PBE+D3(BJ) predicts that WNbS₂Se₂ [#156] (biaxially strained by -1.5% in the (0001) plane) has a theoretical energy band gap of 0.0 eV.
LDA predicts that CaZn2Sb2 [P-3m1] (-1.5% biaxial strain in the (0001) plane) has a DOS within ~0.2 eV of EF of 0.041 states/eV per atom, an E(ε) − E(0) of 4.036 meV/atom and an average in-plane stress (σxx + σyy)/2 (tensile > 0) of -1.804 GPa.
GLLB-SC predicts that Pb2ScTaO6 [P4/mmm] (remark: doubtful) has a hole effective mass mh* harmonically averaged over directions of 0.645 m0.
PBE gives GeVCSn [P-4m2] a D_calc of 5.689 g/cm³, a mean nearest-neighbour distance of 2.242 Å, a lattice constant a of 3.333 Å, a c lattice constant of 13.36 Å and a mean bond length between the V site and its 2 nearest neighbours of 1.955 Å.
EAM (force field) predicts that Fe₄CoPt₅ [#123] (-0.75% uniaxial deformation along [100]) has an E(ε) − E(0) of 0.365 meV/atom and a uniaxial normal stress (compression negative) of -1.247 GPa.
PBEsol predicts that Pd₃Bi₂S₂ [#166] has a lattice constant a of 6.049 Å, a c lattice constant of 13.39 Å, a D_calc of 9.408 g/cm³ and a mean nearest-neighbour distance of 2.487 Å.
PBE gives Au2Ni3Sn2 [C2/m] (+1.5% uniaxial strain along [001]) a V/N of 18 A^3/atom.
LDA gives ZrSn₃C₄ [#215] (+0.5% uniaxial deformation along [001]) (remark: doubtful) a hole effective mass mh* harmonically averaged over directions of 0.709 m0.
LDA gives Sn₅S₄Se [#71] (biaxially strained by +1% in the (001) plane) a theoretical energy band gap of 0.0 eV. As measured, SnS0.8Se0.2 (alloy, orthorhombic, Pnma) has a smallest direct gap of 1.2 eV (film, UV-Vis transmission).
PET-MAD-S 1.6 (machine-learned potential) predicts that Pb₂ZrGeN₄ [#8] (biaxially strained by -1% in the (100) plane) has an E(ε) − E(0) of 1.419 meV/atom and an average in-plane stress (σxx + σyy)/2 (tensile > 0) of -1.423 GPa.
rigid-ion Morse (force field) gives MgZnO₂ [#156] (biaxially strained by +1% in the (0001) plane) an E(ε) − E(0) of 1.019 meV/atom and an average in-plane stress (σxx + σyy)/2 (tensile > 0) of 1.324 GPa.
PBEsol predicts that Fe5Rh4Ni [P4/m] has a net magnetization of 2.0 μ_B/atom.
GFN1-xTB (tight binding) predicts that aluminum arsenide (AlAs) (biaxially strained by -3% in the (001) plane) has an E(ε) − E(0) of 10.68 meV/atom and an average in-plane stress (σxx + σyy)/2 (tensile > 0) of -2.740 GPa.
PET-OMAD-S (machine-learned potential) gives HgZn₃S₄ [#6] (biaxially strained by +1% in the (010) plane) a V/N of 21 A^3/atom.
r2SCAN predicts that Ta₅Pt₃Si₈ [#6] (biaxially strained by +2.25% in the (001) plane, cell otherwise fixed) has a mean nearest-neighbour distance of 2.499 Å, a shortest Si–X distance (X in the first shell) of 2.367 Å and a longest Si–neighbour distance in the first coordination sphere of 3.149 Å.
r2SCAN+rVV10 gives ZrReS2Te2 [P-6m2] (at 0.5 GPa) a V/N of 23 A^3/atom.
PBEsol predicts that a sheet of In2Te3 has an E_vac − EF of 5.3 eV.
HSE06@PBE predicts that GeSi₂N₄ [#6] (+1% uniaxial deformation along [100]) has a theoretical direct band gap of 5.030 eV.
rev-vdW-DF2 gives gold (Au) a V/N of 18 A^3/atom. Experiment gives Au (Fm-3m) a volume of 16.96 Å³/atom (diffraction).
LDA gives BeMg₃Hg₃S₇ [#160] (biaxially strained by +0.5% in the (0001) plane) a V/N of 22 A^3/atom.
SevenNet-0+D3(BJ) (machine-learned potential) predicts that CdHgSTe [#156] (+1% uniaxial deformation along [0001]) (remark: without LO-TO splitting) has a highest-frequency Γ mode without LO–TO splitting of 246 cm^-1.
r2SCAN predicts that CaGa₂ [#194] (biaxially strained by -1% in the (0001) plane) has a DOS within ~0.2 eV of EF of 0.099 states/eV per atom, an E(ε) − E(0) of 1.822 meV/atom and an average in-plane stress (σxx + σyy)/2 (tensile > 0) of -1.423 GPa.
SevenNet-0 (machine-learned potential) gives ZrGe2SiTe8 [C2/m] (remark: doubtful: it relaxed to a cell whose proportions differ from the given one's by over 8%) a Hill shear modulus of 10.52 GPa and a polycrystalline Young's modulus (Hill) of 28.79 GPa.
PBEsol gives PtGe₂Se₃ [#71] a DOS within ~0.2 eV of EF of 0.367 states/eV per atom.
rigid-ion Morse (force field) gives LiNbO3-type MgTiO3 [R3c] a lowest zone-center optical phonon frequency (negative if imaginary) of 210.5 cm^-1.
HSE06 gives Al₂PAs [#160] a theoretical energy band gap of 2.0 eV.
B3LYP predicts that LiI [Fm-3m] has a theoretical direct band gap of 5.749 eV. In experiments on it, the band gap is 6.1 eV (rock salt, mostly low-temperature values).
PBEsol gives NbMoCN [#5] (biaxially strained by -3% in the (001) plane, cell otherwise fixed) a mean nearest-neighbour distance of 2.129 Å, a shortest C–X distance (X in the first shell) of 2.130 Å and a longest C–neighbour distance in the first coordination sphere of 2.215 Å.
PBEsol predicts that Ba₂TiMnO₆ [#225] (remark: not the ground state; doubtful) has a CBM effective mass of 0.58 m0.
PET-MAD-S 1.6 (machine-learned potential) predicts that 4H-silicon carbide (initialized in the P63mc phase) has a V/N of 10 A^3/atom. In experiments on SiC (R3m), the volume is 10.35 Å³/atom (diffraction).
PBEsol predicts that cubic boron arsenide (remark: doubtful) has a D_calc of 5.250 g/cm³. When BAs (F-43m) is measured, the density is 5.22 g/cm³.
SevenNet-0 (machine-learned potential) gives HfO2 [Pca21] (+1% biaxial strain in the (001) plane) an E(ε) − E(0) of 2.951 meV/atom and an average in-plane stress (σxx + σyy)/2 (tensile > 0) of 4.112 GPa.